Computed values

Ag7Ga8NaO16 (P1, No. 1)
functional: r2SCANh
formation energy: -1.4 eV per atom

ordered Mg0.75Cd0.25S (P-43m, No. 215)
functional: r2SCAN+rVV10
formation energy: -1.4 eV per atom

LiNbO3-type ZnTiO3 (R3c), ion: O, by: vacancy, directions: 3
functional: r2SCAN (on a learned potential's structures, which DFT didn't relax again where its forces were small, with any size correction from that potential's own relaxations)
migration barrier for O by vacancies in all three directions: 0.93 eV

MgS3Zn2 (Cc, No. 9)
functional: a hybrid's calculation of manganese's light (HSE06 ΔSCF on r2SCAN+U's structure, scaled to measurement)
energy of Mn²⁺'s emission: 2.161 eV